Simulation summary

With a model fitted to full electron-phonon transport (PBEsol, on bands fitted to HSE06's), we obtain for ottemannite Sn2S3 in Pnma, no. 62 a maximum power factor S²σ with holes as carriers of 5.8 μW/(cm K²).
With DFT (r2SCAN), we obtain for Ca2Pt3O8 in R-3m a volume per atom of 13.2 Å³ per atom. In the lab, Ca2Pt3O8 (R-3m) shows a volume of 13.13 Å³/atom (diffraction).
Calculations on PbFCl-type BiOBr with Boltzmann equation in r2SCAN+rVV10 yield a relative coherence contribution to the lattice thermal conductivity at 300 K (dispersion-corrected r2SCAN) of 3.36 %, a lattice thermal conductivity anisotropy κ_max/κ_min at 300 K (dispersion-corrected r2SCAN) of 5.11, a lattice thermal conductivity along the least conductive direction at 300 K (dispersion-corrected r2SCAN) of 0.96 W/m·K, a mode-averaged phonon linewidth normalized by frequency at 300 K in r2SCAN with van der Waals corrections of 3.2 % and a mean phonon thermal conductivity κph at 300 K from r2SCAN (van der Waals interactions included for layered and chain compounds) of 3.57 W/m·K.
With derived from AMSET without the carriers' screening of phonons (r2SCAN's bands fitted to HSE06's, with spin-orbit coupling), and from the phonons' Boltzmann equation (r2SCAN), we obtain for ordered AgGaTe0.5S1.5 in C2, no. 5 a peak p-type ZT at 600 K with the lattice thermal conductivity scaled from 300 K of 0.61.
With r2SCAN+rVV10, we obtain for a (11-1)-oriented surface of InAs2Se6 in C2/c, no. 15 a γ_surf of 0.16 J/m2.
With Boltzmann equation in PET-MAD, on a structure that the potential relaxed and DFT didn't, we obtain for HgGa4P4Se in R3m, no. 160 (temperature: 300) a direction-averaged lattice thermal conductivity at 300 K from the phonon BTE with a machine-learning interatomic potential of 6.25 W/m·K, a κL along the highest-κL direction (BTE, MLIP, 300 K) of 7.99 W/m·K, a LTC in the most thermally resistive direction at 300 K from the phonon Boltzmann equation with MLIP force constants of 2.76 W/m·K, a ratio of κL along the most conductive direction to that along the least conductive at 300 K (Boltzmann transport, ML interatomic potential) of 2.89, an average isotopically pure lattice thermal conductivity at 300 K (BTE, machine-learning potential) of 6.42 W/m·K and an average phonon linewidth-to-frequency ratio at 300 K from the Boltzmann transport equation with a machine-learned interatomic potential of 1.64 %.
With DFT (r2SCAN), we obtain for a (211)-oriented surface of Fe7Rh in Im-3m, no. 229 a γ_surf of 2.54 J/m2.
Calculations on Mn4RuAl5 in P4/m with DFT (r2SCAN) yield a bulk elastic modulus of 109 GPa.
With r2SCAN+rVV10, with independent particles, we obtain for La5B2N6 in C2/m, no. 12 a k_film(365 nm) of 0.82 and a n_film(365 nm) of 2.78.
With DFT-PBEsol, we obtain for a (001)-oriented surface of Pd4Cu3Al2 in I4/mmm, no. 139 a γ_surf of 1.81 J/m2.
Calculations on Hf4BN3 in Pm-3m (start: PBEsol) with G₀W₀@PBEsol yield a τe at 2 eV (G₀W₀, PBEsol starting point) of 9.7 fs, an electron inelastic mean free path at 2 eV (G0W0 on top of PBEsol) of 7.0 nm, a τh at 2 eV (G₀W₀, PBEsol starting point) of 12.7 fs, a hole inelastic mean free path at 2 eV (G0W0 on top of PBEsol) of 6.1 nm and an electron inelastic mean free path at 5 eV (G0W0 on top of PBEsol) of 1.2 nm.
With r2SCAN+rVV10, we obtain for AgAl3Sb2Te2 in P-4m2, no. 115 a rigidity modulus of 22 GPa and a Young's modulus of 58 GPa.
Calculations on alpha-CaAlF5 in C2/c with the Bethe-Salpeter equation (on r2SCAN's bands) yield a lowest singlet exciton binding energy from the Bethe–Salpeter equation of 1.797 eV, a singlet–triplet energy gap ΔEST of 232.0 meV, an oscillator strength f of the lowest-energy bright exciton, maximized over light polarization of 6.9 per nm³, a total oscillator strength per unit volume of the lowest-energy bright exciton of 2.31 per nm³, an energy of the first non-dark singlet exciton relative to the lowest singlet of 291 meV and an energy offset ΔE of the lowest optically bright exciton from the lowest singlet state of 291 meV.
Calculations on CaCe2ThN4 in I4/mmm with DFT (r2SCAN) (remark: the magnetic order is undecided) yield a site magnetic moment (max.) of 0.70 Bohr magnetons, a saturation magnetization of 0.15 T, a magnitude of the spin polarization at the Fermi level of 77 % and a magnetic energy difference ΔE = E_other − EFM (lowest-energy other order) of 3 meV per magnetic atom.
Calculations on Ti3W in Fm-3m, no. 225 with DFT (r2SCAN) yield a bulk elastic modulus of 153 GPa.
Calculations on NaLiGeF6 in P312, no. 149 with HSE06 with spin-orbit coupling yield a calculated E_gap of 8.95 eV.
Calculations on Cu2TiTe3 in C2/m, no. 12 (wavelength: 633, thickness: 10) with DFT-PBEsol yield a solar absorption efficiency of a flat surface of 55 %, a light transmittance τv of a layer of thickness 10 nm under daylight illumination of 28 %, a width of the spectral range with hyperbolic behavior of 0.00 eV and a polarization contrast in reflectance at 633 nm of 1 points.
Calculations on beta-Ge3N4 in P63/m with r2SCAN with independent particles and HSE06's gap, at long wavelengths yield a long-wavelength birefringence in the independent-particle approximation of 0.027 and an independent-particle refractive index in the long-wavelength limit of 2.08. In experiments on Ge3N4 (Fd-3m), the refractive index is 2.4 (Brillouin scattering combined with laser ultrasonics).
Calculations on the (100) surface of SrPd2Sn2 in P21/m with DFT (r2SCAN) yield an electron work function of 3.91 eV.
Calculations on CuGa3As2Te2 in C2 (temperature: 300) with DFT (r2SCAN) yield a lattice thermal conductivity along the c axis at 300 K (BTE, r2SCAN) of 11.43 W/m·K.
With DFT (r2SCAN), we obtain for Sc4MgIn3 in I4/mmm, no. 139 a site magnetic moment (max.) of 0.34 Bohr magnetons, a saturation magnetization of 0.00 T and a magnitude of the spin polarization at the Fermi level of 0.00 %.
With r2SCAN+rVV10, we obtain for Rb3CuSe2 in R-3c, no. 167 a calculated E_gap of 2.08 eV.
Calculations on Ta3V2B6 in Cmmm, no. 65 with DFT (r2SCAN) yield a density of 10.84 g/cm^3, a ΔE vs. competing phases of 16 meV per atom, an atomisation energy per atom of 7.25 eV atom⁻¹ and a DOS at the Fermi level of 0.28 per eV per atom.
With DFT (r2SCAN), we obtain for LaZnSbO in P4/nmm, no. 129 a density of 6.62 g/cm^3, a ΔE vs. competing phases of -70 meV per atom and an atomisation energy per atom of 4.64 eV atom⁻¹.